Computed values

MgCoCuO3 in Pmn21 | PET-OMat-S (machine-learned potential) (remark: doubtful: the cell and its end members may not have kept one structure) | energy of mixing from MgCu2O3 and MgCo2O3 in the Pmmn structure 42.10 meV/atom
B4P2AsSb in P-4m2, neutral Sb_B defect (next to 2 P and 2 Sb), 32-atom cell | hybrid DFT (HSE06) | computed gap between filled and empty levels 0.000 eV
HfSnS4 in P21/m, freestanding sheet, 1 layer | DFT (PBEsol) | electron affinity 5.22 eV
Bi3TeSe3 in P21/m, Mo_Bi defect (next to 4 Se and 2 Te), 1 in 12 | DFT (PBEsol) | density of states within about 0.4 eV of the Fermi level 0.408 states/eV per atom | spin polarisation near the Fermi level 6.39 % | net spin moment of the cell 2.473 μB | largest spin moment on one atom 1.592 μB
tellurium(IV) oxide in C2/c, Sc_Te defect, 1 in 8 | r2SCAN+rVV10 | substitution energy -4.50 eV
Ti4VCrN6 in C2/m, neutral N_i defect, 24-atom cell | DFT (PBEsol) | density of states within about 0.4 eV of the Fermi level 0.452 states/eV per atom | net spin moment of the cell 0.000 μB | largest spin moment on one atom 0.000 μB
Fr5AuBr4 in Fmmm, Se_Br defect (site 2 of 2), 1 in 12 | r2SCAN0 | computed gap between filled and empty levels 1.787 eV | net spin moment of the cell 1 μB | largest spin moment on one atom 0.887 μB
Sr3Cu3Zn8 in Immm | hybrid DFT (HSE06) | bulk modulus 39 GPa
Y4PtZn2Al in R-3m, (11-20) surface, 12.4 Å film | hybrid DFT (HSE06) | density of states within about 0.2 eV of the Fermi level 0.522 states/eV per atom
PdIn in Pm-3m, Ca substituting for Pd, 1 in 16 | PET-MAD-S 1.6 (machine-learned potential) | substitution energy 0.85 eV
RuSe2 in C2/m, sheet, 1 layer | r2SCAN+D3(BJ) | cleavage energy 0.46 J/m²
Ti5Ge in C2/m, Ta_Ti defect (site 1 of 3), 1 in 30 | DFT (PBEsol) | substitution energy 0.56 eV
MgLa2MoO6 in R-3, neutral Vac_La defect, 30-atom cell | DFT (PBEsol) | density of states within about 0.4 eV of the Fermi level 0.367 states/eV per atom | spin polarisation near the Fermi level 63.41 % | net spin moment of the cell 3 μB | largest spin moment on one atom 0.768 μB
ordered Cd0.5Zn0.5Se in C2 | B3LYP | computed widest gap near the Fermi level 2.075 eV | computed gap between filled and empty levels 2.075 eV [measured: Cd0.5Zn0.5Se (alloy, F-43m): band gap = 2.1 eV (experimental value quoted from Adachi's 2009 compilation)]
Pt4Sn in I4/m, (100) slab, 9.4 Å film | hybrid DFT (HSE06) | computed band gap 0.00 eV
Ga5N3S3 in Pmm2 | MS2 (remark: doubtful: it includes the strain energy of another functional's geometry) | energy of formation -0.45 eV per atom